First-principles data

* phenacite-type dilithium tungstate: vdW-DF2 lattice parameter a 14.581 angstrom, unit-cell parameter c 9.729 angstrom [measured: a = 14.361, c = 9.602 Å (diffraction)]
* magnesiochromite (magnesium chromite): revPBE+D3 calculated bandgap energy 1.9 eV [measured: MgCr2O4 (Fd-3m): optical gap = 1.95 eV (nanostructure, diffuse reflectance)]
* calcite-type nickelous carbonate: r2SCAN+U (remark: in its own antiferromagnetic order) total magnetic moment per atom 0.0 μB per atom
* Na2Ti2Sb2O (space group I4/mmm, #139): HSE06+D3 average volume per atom 19 Å^3/atom [measured: volume = 20.40 Å³/atom (diffraction)]
* rocksalt rubidium bromide: vdW-DF3-opt2 compression modulus 15 GPa [measured: bulk modulus = 13.8 GPa]
* orthorhombic stannous selenide (space group Pnma, #62): AM05 orientation-averaged shear modulus G 20.3 GPa, E_iso 49.9 GPa, orientation-averaged Poisson's ratio 0.230, elastic stiffness constant C11 61.7 GPa, elastic stiffness constant C12 12.2 GPa, elastic stiffness constant C13 15.9 GPa [measured: shear modulus = 16 GPa (α), Young's modulus = 26.4 GPa (ultrasonic pulse echo), Poisson's ratio = 0.22 (α)]
* CsCl-type TiFe: RPBE longitudinal sound velocity 6.89 km/s, shear wave velocity 3.84 km/s, T_D 534 K [measured: Debye temperature = 529 K (CsCl type, Mossbauer lattice temperature from 78-295 K slope, bare Fe atom mass assumed, 57Fe Mossbauer recoil-free fraction)]
* double perovskite lanthanum magnesium titanate: r2SCAN meta-GGA average volume per atom 12 Å^3/atom [measured: volume = 12.10 Å³/atom (diffraction)]
* BaMn2Sb2 (space group I4/mmm): DFT (PBE) spin moment of manganese 3.70 μ_B [measured: ordered moment = 3.83 μB (tetragonal ThCr2Si2-type, single crystal, for Mn, 6 K, single-crystal neutron diffraction)]
* Y2Fe14B (space group P42/mnm, #136): r2SCAN+D4 average volume per atom 13 Å^3/atom [measured: volume = 13.54 Å³/atom (diffraction)]
* A15 V3Sn (space group Pm-3n): r2SCAN0 average volume per atom 17 Å^3/atom [measured: volume = 15.39 Å³/atom (diffraction)]
* Heusler Ni2TiGa: optB88-vdW spin moment of nickel 0.00 μ_B, spin moment of titanium 0.00 μ_B
* c-boron monophosphide, r2SCAN-optimized structure: AFQMC cohesive energy (E_c) 5.26 eV atom⁻¹ [measured: cohesive energy = 5.04 eV per atom (heats of formation)]
* RuGa2 (space group Fddd, #70): DFT (PBE) average volume per atom 14 Å^3/atom
* ZrPt (space group Cmcm): revPBE+D3 average volume per atom 18 Å^3/atom [measured: ZrPt (Pm-3m): volume = 18.13 Å³/atom (diffraction)]
* chalcopyrite AgInSe2 (space group I-42d): DFT (PBE) ΔE_f -0.4 eV atom⁻¹ [measured: formation enthalpy = -241.8 kJ/mol]
* Cs2Ag2TiS4 (space group P42/mcm, #132): optB88-vdW lattice parameter a 6.042 angstrom, unit-cell parameter c 13.649 angstrom [measured: a = 6.024, c = 13.566 Å (153 K, X-ray diffraction)]
* ErPO4 (space group I41/amd): r2SCAN meta-GGA average volume per atom 12 Å^3/atom [measured: volume = 11.73 Å³/atom (diffraction)]
* TaCl5 (space group C2/m): vdW-DF2 ΔE_f -1.6 eV atom⁻¹ [measured: formation enthalpy = -859 kJ/mol (monoclinic, 298 K)]
* beta-magnesium molybdate: SCAN average volume per atom 13 Å^3/atom [measured: volume = 13.23 Å³/atom (293 K, diffraction)]
* olivine-type beryllium aluminium oxide, structure from r2SCAN with the rVV10 vdW correction: r2SCAN meta-GGA (remark: of the electrons alone, at long wavelengths) optical refractive index 1.73, optical birefringence 0.00692 [measured: refractive index = 1.748 (chrysoberyl, natural mineral), size of the birefringence = 0.009 (chrysoberyl, single crystal, approximate)]
* KTiO(AsO4) (space group Pna21): DFT (PBEsol) static dielectric constant ε_0 21 [measured: static permittivity = 18]
* beta1-trinickel silicide: optB86b-vdW compression modulus 221 GPa
* NdGaO3 (neodymium gallium oxide) (space group Pnma, #62): DFT-LDA (remark: without LO-TO splitting) highest optical phonon frequency at Γ 696 cm⁻¹